Task: estimate the r2SCAN result for Lu2PbI2 (R-3m) ((0001)-plane biaxial strain: -2.25%) (remark: doubtful: the gap is so narrow that the bands may be crossed or inverted).
Answer: calculated minimum direct energy gap 0.703 eV

Task: estimate the r2SCANh result for LuAl2GaN4 (Pmm2).
Answer: calculated minimum direct energy gap 3.778 eV

Q: What does HSE12s give for BaSeSO6 (R3) ((0001)-plane biaxial strain: +1.6%)?
A: The calculated minimum direct energy gap is 5.821 eV.

Q: What does HSE06 give for Mg3ZnO4 (Cmmm) ((001)-plane biaxial strain: +1.2%)?
A: The calculated minimum direct energy gap is 5.197 eV.

Task: estimate the r2SCAN result for ScAg2GaS4 (I-4).
Answer: calculated minimum direct energy gap 2.393 eV

Q: What does r2SCAN+D3(BJ) give for SiSe2 (I-42d)?
A: The calculated minimum direct energy gap is 2.856 eV.

Task: estimate the sX-LDA result for Ga3VO7 (R3m).
Answer: calculated minimum direct energy gap 4.994 eV

Q: What does HSE06 give for NaLaGeO4 (P4/nmm)?
A: The calculated minimum direct energy gap is 3.873 eV.

Task: estimate the WC result for CsInC2S6 (R-3).
Answer: calculated minimum direct energy gap 1.208 eV

Task: estimate the B3LYP result for K3Cu3P2 (R-3m).
Answer: calculated minimum direct energy gap 2.672 eV

Q: What does evGW0@r2SCAN give for wurtzite BeTe (P63mc) ((11-20) plane strained biaxially by +1.5%, remaining dimensions unchanged)?
A: The calculated minimum direct energy gap is 3.990 eV.
Measurements on unstrained BeTe (F-43m) find a smallest direct gap of 4.1 eV (298 K).

Q: What does PBEsol give for MgZnO2 (Cmmm) ((001)-plane biaxial strain: -0.75%)?
A: The calculated minimum direct energy gap is 1.941 eV.
When MgZnO2 (alloy, P63mc) is measured, the band gap is 4.5 eV (film).

Task: estimate the r2SCAN0 result for ZB InP (uniaxially strained by +1.6% along [110]).
Answer: calculated minimum direct energy gap 2.160 eV
In experiments on unstrained InP (zinc blende, F-43m), the band gap is 1.34 eV (300 K).

Task: estimate the DD-r2SCANH result for CuAu-ordered InGaP2 (P-4m2) (+0.5% uniaxial strain along [001]).
Answer: calculated minimum direct energy gap 1.790 eV
Experiment gives unstrained Ga0.5In0.5P (alloy, F-43m) a band gap of 1.9 eV (298 K, direct, random alloy (disordered Ga/In)).

Q: What does M11 give for Mg2CdO3 (P-6m2) (constrained to the Mg2ZnO3 lattice)?
A: The calculated minimum direct energy gap is 8.505 eV.

Q: What does PBEsol give for Pb3CdSTe3 (Amm2)?
A: The calculated minimum direct energy gap is 0.461 eV.